We ran DFT (PBE) on CdCuO2 in R3m and found that its theoretical E_gap is 0.00 eV. We ran DFT (PBEsol) on orthorhombic SrZrO3 in Cmcm, no. 63 (-1.5% isotropic strain within the (001) plane) and found that its distance from Sr to its farthest first-shell neighbor is 3.022 Å and its lattice strain perpendicular to the (001) planes is 1.258 %. We ran DFT-LDA on orthorhombic PbSn in F222, no. 22 (biaxially strained by +1% in the (100) plane, cell otherwise fixed) and found that its theoretical E_gap is 0.00 eV. We ran DFT (PBE) on trigonal Co2NiSi6 in P-3m1, no. 164 (biaxially strained by -1.5% in the (0001) plane, cell otherwise fixed) and found that its density of electronic states g(E) within roughly 0.2 eV on either side of the Fermi level is 0.210 states/eV per atom. When ScGe2SbTe5 in P3m1 (-0.5% biaxial strain in the (10-10) plane) is calculated with rev-vdW-DF2, the hole effective mass (harmonic mean over directions) is 0.111 m0, the strain energy Es is 0.396 meV/atom and the mean in-plane stress σ∥ (positive = tensile) is -0.414 GPa. We ran PET-MAD-S 1.6 (machine-learned potential) on tetragonal InAuSb2 in P-4m2, no. 115 (remark: doubtful: it relaxed to a cell whose proportions differ from the given one's by over 8%) and found that its C44 is 2.86 GPa, its Poisson's ratio (Hill) is 0.461, its longitudinal wave velocity of the polycrystalline aggregate is 2.477 km/s, its vt (polycrystal) is 0.665 km/s and its Debye temperature derived from elastic moduli is 71.28 K. When a sheet of Ge2SeS is calculated with DFT (r2SCAN), the E_vac − E_CBM is 3.10 eV. We ran rev-vdW-DF2 on FeWS3Se in P3m1 (at 0.5 GPa) and found that its cell volume per atom is 17.4 A^3/atom. We ran DFT (PBE) on cubic TiSiO4 in F-43m, no. 216 (lattice parameters set to ZrSiO4 values) and found that its G_VRH is 31.46 GPa, its Hill-averaged Young's modulus is 80.54 GPa, its C11 is 92.14 GPa, its C12 is 45.50 GPa and its C44 is 38.44 GPa. When cubic Co3NiSi8 in Pm-3m, no. 221 (biaxially strained by -4.5% in the (110) plane, cell otherwise fixed) is calculated with GFN1-xTB (tight binding), the strain energy Es is 67.00 meV/atom and the mean in-plane stress σ∥ (positive = tensile) is -19.92 GPa. We ran DFT (PBE) on tetragonal SmPd2Ga2 in I4/mmm, no. 139 and found that its unit-cell parameter a is 4.256 Å, its lattice parameter c is 10.82 Å, its density ρ is 8.519 g cm⁻³ and its nearest-neighbor distance averaged over all atoms is 2.689 Å. In the lab, SmPd2Ga2 (I4/mmm) shows a = 4.217, c = 10.414 Å (298 K, diffraction). We ran PET-OMat-S (machine-learned potential) on tetragonal TiH2 (biaxially strained by +1% in the (110) plane, cell otherwise fixed) (remark: without LO-TO splitting) and found that its highest optical phonon frequency at Γ is 1262 cm-1. We ran GFN1-xTB (tight binding) on a two-dimensional (2D) nanosheet of WSSe (strained -0.8% along both in-plane axes) and found that its theoretical E_gap is 2.24 eV. We ran DFT (PBEsol) on tetragonal CoPtNi2Al4 in I4/mmm, no. 139 (-0.5% isotropic strain within the (001) plane) and found that its magnetization M is 0.11 μB per atom. When monoclinic ZrSi2O6 in C2, no. 5 (+3.6% strain applied along the [010] axis) is calculated with DFT (PBEsol), the distance from Zr to its farthest first-shell neighbor is 1.947 Å and the mean transverse normal strain is 0.175 %. We ran DFT (PBEsol) on orthorhombic W2TeO9 in Cmmm, no. 65 (remark: doubtful: it includes the strain energy of another functional's geometry) and found that its formation enthalpy is -1.74 eV/atom. When Ta3Nb4VC4 in P3m1 is calculated with DFT (PBEsol), the unit-cell parameter a is 3.081 Å, the lattice parameter c is 19.50 Å, the density ρ is 10.49 g cm⁻³ and the nearest-neighbor distance averaged over all atoms is 2.155 Å. We ran DFT (PBEsol) on tetragonal TiRuIrAl in P4mm, no. 99 (-1.5% strain applied along the [001] axis) and found that its theoretical E_gap is 0.00 eV. When trigonal Ti3CN2 in P-3m1, no. 164 is calculated with PET-OMAD-S (machine-learned potential), the G_VRH is 175.6 GPa, the Hill-averaged Young's modulus is 431.1 GPa, the C11 is 489.8 GPa, the C12 is 140.4 GPa, the C13 is 164.7 GPa and the C33 is 457.2 GPa. When YPtAl in P-62m is calculated with PET-OMat-S (machine-learned potential), the bulk modulus B0 is 106 GPa. When orthorhombic Ge3SnSe2Te2 in Pmmm, no. 47 is calculated with DFT (PBEsol), the formation enthalpy is -0.17 eV/atom. We ran DFT-LDA on tetragonal AgIn2N in P4/mmm, no. 123 and found that its theoretical E_gap is 0.00 eV. We ran DFT (PBEsol) on trigonal ordered Cd0.5Zn0.5O in P3m1, no. 156 (biaxially strained by +1.5% in the (0001) plane, cell otherwise fixed) and found that its strain energy Es is 4.093 meV/atom and its mean in-plane stress σ∥ (positive = tensile) is 3.317 GPa. We ran GFN1-xTB (tight binding) on GeSi5N8 in Pm (-2.4% biaxial strain in the (100) plane) and found that its strain energy Es is 14.20 meV/atom and its mean in-plane stress σ∥ (positive = tensile) is -8.348 GPa.